formula & symmetry & system & functional & result & lab value \\
\hline
CoI2O6 & P21 & - & HSE06 & lattice constant a 5.521 Å; b-axis lattice constant 5.289 Å; cell length c 9.392 Å; mass density 4.950 g/cm^3; average distance from each atom to its closest neighbor 1.837 Å; conventional unit cell angle β 90.20 degrees & a = 10.939, b = 5.071, c = 10.936 Å (single crystal, single-crystal X-ray diffraction, on the paper's own axes); CoI2O6 (phase not stated): density = 5.138 g/cm³ \\
clinoenstatite-type MgGeO$_{3}$ & - & molybdenum-for-germanium substitution, substitution level 1/8 & HSE06 & lattice constant a 9.645 Å; b-axis lattice constant 8.996 Å; cell length c 5.196 Å; mean dopant-site bond length (CN = 4) 1.907 Å; volume change per atom 1.295 % & - \\
ordered Sn$_{0.25}$Ge$_{0.75}$ & R$\bar{3}$m & aluminum-for-germanium substitution (site 3 of 3), doped with 16.7% aluminum & r²SCAN & lattice constant a 4.123 Å; cell length c 42.21 Å; mean dopant-site bond length (CN = 4) 2.632 Å; volume change per atom 0.215 % & - \\
CuSc$_{2}$Si$_{3}$ & Fmmm & yttrium-for-scandium substitution (next to 2 Cu and 10 Si), substitution level 1/12 & r²SCAN & lattice constant a 7.533 Å; b-axis lattice constant 7.823 Å; cell length c 13.54 Å; mean dopant-site bond length (CN = 12) 2.989 Å; volume change per atom 1.248 % & - \\
FeAl & Pm-3m & Ti substituting for Al, 1 in 16 & GGA-PBEsol & lattice constant a 2.850 Å; mean dopant-site bond length (CN = 8) 2.492 Å; volume change per atom 0.520 % & - \\
HgGa4Sb4Se & Cm & Sn substituting for Sb (site 4 of 4), 1 in 12 & r²SCAN & lattice constant a 7.515 Å; b-axis lattice constant 4.343 Å; cell length c 17.92 Å; mean dopant-site bond length (CN = 4) 2.638 Å; volume change per atom 0.076 % & - \\
CoCrB & Fmmm & - & r²SCAN & lattice constant a 4.130 Å; b-axis lattice constant 7.053 Å; cell length c 7.333 Å; mass density 7.571 g/cm^3; average distance from each atom to its closest neighbor 2.129 Å; minimum interatomic distance 2.065 Å & - \\
Ba2Cu2HfS5 & C2/m & - & r²SCAN & lattice constant a 13.67 Å; b-axis lattice constant 3.940 Å; cell length c 9.188 Å; mass density 5.533 g/cm^3; average distance from each atom to its closest neighbor 2.483 Å; conventional unit cell angle β 116.1 degrees & - \\